DFT results

Compound, Space group, Theory, Result, measured
rhodochrosite (MnCO3), R-3c, BEEF-vdW, bulk modulus 90 GPa, "bulk modulus = 107 GPa (calcite structure, powder, 300 K, high-pressure energy-dispersive XRD)"
EuB6, Pm-3m, r2SCAN+D3, theoretical band gap 0.00 eV, -
C15 ScAl2, Fd-3m, PBE0, formation energy -0.53 eV/atom, formation enthalpy = -141.6 kJ/mol (reaction calorimetry)
CsCl-type TlI, Pm-3m, PBE+D3, formation energy -0.62 eV/atom, TlI (Cmcm): formation enthalpy = -124.3 kJ/mol (298 K)